When GaAl3N4 in Cm is calculated with r2SCAN, the mean atomic volume is 10.6 Å³ per atom.

When W6C5 in C2/m is calculated with PBE, the mean atomic volume is 11.1 Å³ per atom.

Experimentally, InP (F-43m) has a volume of 25.03 Å³/atom (diffraction). We ran Vashishta (force field) on WZ InP and found that its mean atomic volume is 25.8 Å³ per atom.

In the lab, RuTa (Pm-3m) shows a volume of 16.19 Å³/atom (diffraction). We ran PET-MAD-S 1.6 (machine-learned potential) on CsCl-type RuTa and found that its mean atomic volume is 15.7 Å³ per atom.